{"compound": "Ba2La2InGa3Al4", "space_group": "I4mm", "method": "PBEsol", "remark": "without LO-TO splitting", "highest zone-center phonon [cm-1]": 265}
{"compound": "WMo₅N₃", "space_group": "P3m1, trigonal", "method": "MACE-MPA-0 (machine-learned potential)", "lowest optical phonon at the zone centre (negative if imaginary) [cm⁻¹]": 43.50}
{"compound": "Ti₂MoAl", "space_group": "Fm-3m, cubic", "method": "PBEsol", "volume [Å³/atom]": 15.5}
{"compound": "TiPt₂Se₄Te₂", "space_group": "P-3m1, trigonal", "system": "uniaxial [11-20] strain of +1%", "method": "LDA", "density of states within about 0.2 eV of the Fermi level [states/eV per atom]": 0.501, "largest spin moment on one atom [μB]": 0.031}
{"compound": "SrNi₂Si₂", "space_group": "I4/mmm, tetragonal", "method": "HSE06", "density of states within about 0.2 eV of the Fermi level [states/eV per atom]": 0.447}
{"compound": "Ti₂Mo₂N₃", "space_group": "C2/m, monoclinic", "method": "MACE-MPA-0 (machine-learned potential)", "remark": "without LO-TO splitting", "highest zone-center phonon [cm-1]": 493}
{"compound": "TaTiW₂", "space_group": "Fm-3m, cubic", "method": "HISS", "bulk modulus [GPa]": 243}
{"compound": "BeZn₅S₄Te₂", "space_group": "Cm, monoclinic", "method": "PBEsol", "remark": "doubtful", "mean electronic relative permittivity": 7.092, "long-wavelength refractive index (mean over directions)": 2.663}
{"compound": "KAgO₂", "space_group": "C2/c, monoclinic", "system": "(001)-plane biaxial strain: +1.5%", "method": "r2SCAN+D4", "calculated band gap [eV]": 1.58}
{"compound": "La₃YSc₂Se₃S₃", "space_group": "Cm, monoclinic", "method": "PET-OMAD-S (machine-learned potential)", "volume [Å³/atom]": 22.6}
{"compound": "2H-tin disulfide", "observed": "band gap = 2.3 eV (hexagonal)", "method": "LDA", "calculated band gap [eV]": 1.24}
{"compound": "CaTi₂N₃", "space_group": "Immm, orthorhombic", "method": "r2SCAN+SOC", "density of states within about 0.2 eV of the Fermi level [states/eV per atom]": 0.380}
{"compound": "LaNbSe₄", "space_group": "P2/c, monoclinic", "method": "PBEsol", "remark": "doubtful", "mean electronic relative permittivity": 15.01, "long-wavelength refractive index (mean over directions)": 3.874}
{"compound": "MnTiF6", "space_group": "P-1", "method": "HISS", "calculated band gap [eV]": 4.94}
{"compound": "Pb₄PtS₄Se", "space_group": "R-3m, rhombohedral", "method": "OFR2", "remark": "doubtful", "density of states within about 0.2 eV of the Fermi level [states/eV per atom]": 0.395}
{"compound": "CsLi₂SeCl", "space_group": "I4mm, tetragonal", "method": "LDA", "volume [Å³/atom]": 23.4}
{"compound": "Au2BrI", "space_group": "P-421m", "system": "+1% uniaxial strain along [110]", "method": "r2SCAN+D3(BJ)", "remark": "without LO-TO splitting", "highest zone-center phonon [cm-1]": 228}
{"compound": "NiAs-type SnCu", "space_group": "P6₃/mmc, hexagonal", "system": "(10-10) biaxial strain, ε∥ = +2.4%, ε⊥ = 0", "method": "HSE03", "remark": "without LO-TO splitting", "highest zone-center phonon [cm-1]": 193}
{"compound": "beryllium telluride (BeTe)", "space_group": "P4₂/mnm, tetragonal", "method": "PET-OMat-S (machine-learned potential)", "volume [Å³/atom]": 23.9}
{"compound": "MgZnCdO3", "space_group": "P1", "method": "MVS", "hole mass (harmonic mean over directions) [m_e]": 0.946}
{"compound": "B3AlP3As", "space_group": "Amm2", "system": "at 1.5 GPa", "method": "WC", "density of states within about 0.2 eV of the Fermi level [states/eV per atom]": 0.064}
{"compound": "WPt", "space_group": "P4/nmm, tetragonal", "method": "PBEsol", "remark": "without LO-TO splitting", "highest zone-center phonon [cm-1]": 217}
{"compound": "Hf₃ZrTa₄N₄", "space_group": "I4mm, tetragonal", "method": "r2SCAN+SOC", "formation energy [eV/atom]": -1.24}
{"compound": "β-calcium nitride", "observed": "Ca3N2 (Ia-3): formation enthalpy = -429.3 kJ/mol", "method": "r2SCAN", "formation energy [eV/atom]": -0.94}
{"compound": "Ag₃TlBi₂O₆", "space_group": "C2/m, monoclinic", "method": "r2SCAN+D4", "volume [Å³/atom]": 17.5}
{"compound": "Rb2AuBr", "space_group": "R-3m", "method": "SevenNet-l3i5 (machine-learned potential)", "remark": "without LO-TO splitting", "highest zone-center phonon [cm-1]": 76}
{"compound": "La2ZnHfO6", "space_group": "R-3", "method": "r2SCAN", "density [g/cm³]": 7.771, "mean distance to the nearest neighbour [Å]": 2.130, "lattice constant a [Å]": 5.762, "lattice constant c [Å]": 13.77, "mean distance from the Hf site to its 6 nearest neighbours [Å]": 2.066}
{"compound": "monoclinic NiP2", "space_group": "C2/c", "system": "+1.5% biaxial strain in the (010) plane", "observed": "unstrained NiP2 (C2/c): volume = 14.59 Å³/atom (diffraction)", "method": "r2SCAN", "volume [Å³/atom]": 15.0}
{"compound": "Nb₂Cr", "space_group": "I4/mcm, tetragonal", "method": "HSE06", "bulk modulus [GPa]": 198}
{"compound": "Mg₄ZnCu₃", "space_group": "P4/mmm, tetragonal", "method": "MS0", "remark": "doubtful: it includes the strain energy of another functional's geometry", "formation energy [eV/atom]": -0.11}
{"compound": "potassium calcium bromide (KCaBr₃)", "space_group": "Cmcm, orthorhombic", "system": "(001) biaxial strain, ε∥ = -2.25%, ε⊥ = 0", "method": "DD-r2SCANH", "calculated smallest direct gap [eV]": 7.491}
{"compound": "Sr₂LaTaO₆", "space_group": "R-3, rhombohedral", "method": "rev-vdW-DF2", "remark": "doubtful: it includes the strain energy of another functional's geometry", "formation energy [eV/atom]": -3.32}